DFT results

SrAl2Sb2O7 (R-3); r2SCAN+rVV10; E_form -2.57 eV atom⁻¹
Y5Fe2Te2 (yttrium iron telluride) (#63); DFT-r2SCAN; G 35 GPa; Young's modulus 89 GPa
LaPt2Si2 (lanthanum platinum silicide) (#129); DFT-r2SCAN; volumetric mass density 10.62 g/cc; energy relative to the most stable decomposition products -83 meV/atom; E_coh 6.11 eV atom⁻¹; total DOS at the Fermi energy 0.49 per eV per atom
K-Ga compound KGa3 (#119); r2SCAN+rVV10; volume 23.4 Å³ per atom; vs measured: volume 24.30 Å³/atom (diffraction)
K3GdI3Cl3 (#146); r2SCAN+rVV10 (remark: the magnetic order is undecided); net magnetic moment μ 0.70 Bohr magnetons per atom
CuCr2Se4 (copper chromium selenide) (#227); DFT-r2SCAN; volumetric mass density 5.75 g/cc; energy relative to the most stable decomposition products -39 meV/atom; E_coh 3.71 eV atom⁻¹; total DOS at the Fermi energy 0.34 per eV per atom; vs measured: density 5.818 g/cm³ (spinel, ceramic, X-ray density)
ordered Mg0.125Cd0.875O (#156); DFT-r2SCAN; volumetric mass density 6.23 g/cc; energy relative to the most stable decomposition products 89 meV/atom; E_coh 3.38 eV atom⁻¹
CsSb2S4 (#2); DFT-r2SCAN; volume 30.0 Å³ per atom
Pd4AlSi (palladium aluminum silicide) (#26); DFT-r2SCAN; incompressibility 166 GPa
ScHf5N5 (scandium hafnium nitride) (#12), (101) facet; DFT-r2SCAN; surface energy per unit area 1.73 J/m²
Pb7SnTe8 (Fm-3m); r2SCAN+rVV10; calculated electronic band gap 0.59 eV
brownmillerite Sr2In2O5 (#46), oxygen-site nitrogen; r2SCAN, against HSE06's band edges; donor transition level below the conduction band minimum 1.79 eV; EA − EV 1.38 eV; deepest defect level measured from the nearest band edge 0.93 eV; peak emission energy Eem of the defect 0.54 eV; classical energy barrier to non-radiative capture at the defect 0.09 eV
Y-Al-Sn compound Y5Al2Sn (#140); r2SCAN+rVV10 (remark: the magnetic order is undecided); maximum local moment m_max 0.09 μB; spontaneous magnetization 0.04 T; magnitude of the spin polarisation P at the Fermi energy 2 %; energetic preference for ferromagnetism over the lowest-lying alternative ordering 2 meV per magnetic atom
Ti3Ir3Al2 (R3m); DFT-PBEsol; calculated electronic band gap 0.00 eV
Be8Ge8As3P12N (#5); r2SCANh; net magnetic moment μ 0.00 Bohr magnetons per atom
Zr3N2 (zirconium nitride) (#167), (11-20) facet; DFT-r2SCAN; vacuum work function 3.32 eV